Computed values

[HSE06] RbAgC2 (space group P4/mmm, tetragonal), strontium dopant on a rubidium site, substituted fraction x = 1/8: calculated largest energy gap near the Fermi level = 3.353 eV, calculated electronic gap between occupied and empty levels = 0.000 eV
[HSE06] CsReF6 (space group R-3, rhombohedral), bromine dopant on a fluorine site, substituted fraction x = 1/18 (remark: doubtful): calculated largest energy gap near the Fermi level = 1.711 eV
[r²SCAN0] CrSbSe (space group P213, cubic): calculated largest energy gap near the Fermi level = 1.733 eV, calculated electronic gap between occupied and empty levels = 1.733 eV, maximum local spin moment = 3.358 μB
[r²SCAN] K4CdCl6 (potassium hexachlorocadmate) (space group R-3c, rhombohedral), neutral interstitial cadmium, 44-atom host supercell: calculated largest energy gap near the Fermi level = 2.425 eV, calculated electronic gap between occupied and empty levels = 2.380 eV
[OFR2] YbBr2 (ytterbium(II) bromide) (space group Pbcn, orthorhombic) (remark: 4f levels left out): calculated largest energy gap near the Fermi level = 5.011 eV, calculated electronic gap between occupied and empty levels = 5.011 eV
[r²SCAN+D3(BJ)] CaWO4 (space group P2/c), neutral W vacancy, 24-atom cell: calculated largest energy gap near the Fermi level = 3.302 eV, calculated electronic gap between occupied and empty levels = 3.302 eV
[HISS] ReCl3 (rhenium trichloride) (space group R-3m, rhombohedral) (remark: doubtful: a missing or small moment may come from starting with too little spin, or none): calculated largest energy gap near the Fermi level = 1.590 eV, calculated electronic gap between occupied and empty levels = 1.590 eV
[HSEsol] ReSSe (space group I-4m2, tetragonal): calculated largest energy gap near the Fermi level = 0.962 eV, calculated electronic gap between occupied and empty levels = 0.962 eV [measured: ReSSe (alloy, P-1): optical gap 1.39 eV (exciton peak in optical absorption)]
[HSE06] rutile tin dioxide, silver dopant on a tin site, substituted fraction x = 1/8 (remark: doubtful: a missing or small moment may come from starting with too little spin, or none): calculated largest energy gap near the Fermi level = 1.065 eV, calculated electronic gap between occupied and empty levels = 0.000 eV, total magnetic moment per cell = 0.000 μB, maximum local spin moment = 0.000 μB [measured: undoped SnO2 (P42/mnm): band gap 3.62 eV (300 K)]
[HISS] SrUSe2O8 (space group P-1), F substituting for O (site 5 of 8), 1 in 16 (remark: doubtful): calculated largest energy gap near the Fermi level = 3.068 eV
[PBEsol] Rb2MoOBr5 (space group I4mm, tetragonal): calculated largest energy gap near the Fermi level = 0.416 eV, calculated electronic gap between occupied and empty levels = 0.416 eV
[TM] MgCu2SiS4 (space group Pmn21, orthorhombic), rhenium dopant on a copper site, substituted fraction x = 1/8: calculated largest energy gap near the Fermi level = 0.257 eV, calculated electronic gap between occupied and empty levels = 0.257 eV [measured: undoped MgCu2SiS4 (Pmn21): optical gap 3.2 eV (at an unstated temperature, by diffuse reflectance)]
[HSE06] hexagonal yttrium oxide (space group P-3m1, trigonal), arsenic dopant on an oxygen site (4-fold site), doped with 5.56% arsenic: calculated largest energy gap near the Fermi level = 2.375 eV, calculated electronic gap between occupied and empty levels = 1.262 eV, total magnetic moment per cell = 1 μB, maximum local spin moment = 0.445 μB [measured: undoped Y2O3 (Ia-3): band gap 5.6 eV (approximate)]
[r²SCAN+rVV10] SrNi2As2O8 (space group R-3, rhombohedral), neutral oxygen vacancy (4-fold site), 52-atom host supercell: calculated largest energy gap near the Fermi level = 2.367 eV, calculated electronic gap between occupied and empty levels = 2.367 eV
[HISS+SOC] TlBi2Cl7 (space group P-1, triclinic), indium dopant on a thallium site, substituted fraction x = 1/4: calculated largest energy gap near the Fermi level = 3.430 eV, calculated electronic gap between occupied and empty levels = 3.430 eV
[HSE06] Ba2LaTaO6 (space group R-3), Sb substituting for Ta, 1 in 4: calculated largest energy gap near the Fermi level = 5.247 eV, calculated electronic gap between occupied and empty levels = 5.247 eV